DFT results

InGa3NP2As [Pmm2] (+3% biaxial strain in the (001) plane) was studied in MACE-MPA-0 (machine-learned potential), where its atomic volume equals 20.5 A^3/atom.

Within DFT (PBEsol), InGa4As4Bi [Imm2] is found to have a formation energy from the elements of -0.18 eV atom⁻¹.

Within r2SCAN meta-GGA, InAuNiSn intermetallic [P3m1] (+1.5% biaxial strain in the (11-20) plane, other dimensions held) is found to have a N(E) within ~0.2 eV of E_F of 0.512 states/eV per atom, a mean carrier speed at the Fermi energy of 7.560 10⁵ m/s, a polarization-averaged intraband plasma energy of 6.863 eV, a product of resistivity and electron mean free path, averaged over directions of 9.363 10⁻¹⁶ Ω m² and a mean in-plane normal stress in the tension-positive convention of 3.287 GPa.

Ti3Ru [Fm-3m] was studied in rVV10, where its N(E) within ~0.2 eV of E_F equals 1.586 states/eV per atom, its mean carrier speed at the Fermi energy equals 2.833 10⁵ m/s, its spin polarization near E_F equals -10.28 % and its largest local magnetic moment (spin contribution) equals 0.808 μ_B.

HfNbP2 (hafnium niobium phosphide) [R3m] was studied in r2SCAN meta-GGA, where its formation energy from the elements equals -1.14 eV atom⁻¹.

Cs4Cu4Te3Se [Cm] (-1.5% uniaxial strain along [100]) was studied in evGW@r2SCAN, where its calculated band-gap energy equals 2.39 eV.

Within PET-MAD-S 1.6 (machine-learned potential), PdAu2Sn4 intermetallic [R-3m] (+3% uniaxial strain along [0001], other dimensions held) (remark: without LO-TO splitting) is found to have a highest Γ-point phonon frequency of 156 cm⁻¹.

La2CdO2 (lanthanum cadmium oxide) [I4/mmm] was studied in HSE06 hybrid DFT, where its C33 equals 61.11 GPa, its C44 equals 13.46 GPa, its Voigt-Reuss-Hill Poisson ratio ν_VRH equals 0.305, its v_L (polycrystal) equals 3.786 km s⁻¹, its polycrystalline shear wave velocity equals 2.004 km s⁻¹ and its Debye characteristic temperature from elastic data equals 234.5 K.

TiMoZn4 intermetallic [P4/mmm] was studied in DFT (PBEsol), where its K_0 equals 135 GPa.

Within r2SCAN meta-GGA, Y4FeRuNi2 [I4/mmm] is found to have a N(E) within ~0.4 eV of E_F of 0.494 states/eV per atom.

La2OS2 [Ibam] was studied in r2SCAN meta-GGA, where its hole conductivity effective mass (directional harmonic mean) equals 0.639 mₑ.

Within B3LYP, NaGaGeSeS3 [P1] is found to have a calculated band-gap energy of 3.71 eV.

Within HSE12s+SOC, TaNb3Se2 (tantalum niobium selenide) [P4mm] (+3% biaxial strain in the (001) plane, other dimensions held) is found to have a N(E) within ~0.2 eV of E_F of 0.469 states/eV per atom.

Within B3PW91, Cd5PbS4Se2 [P3m1] is found to have a calculated E_g (direct) of 2.178 eV.

Within DFT (PBEsol), HfNbVN3 (hafnium niobium vanadium nitride) [Cm] is found to have a lowest zone-centre optic mode frequency (negative when imaginary) of 169.9 cm⁻¹, an electron-phonon coupling parameter of 0.313 and an electron mean free path at 300 K of 4.339 nm.

B2S3 [Cmc2_1] (+1% uniaxial strain along [100]) was studied in DFT (PBEsol), where its atomic volume equals 14.0 A^3/atom. Experiment gives unstrained B2S3 (P21/c) a volume of 20.04 Å³/atom (diffraction).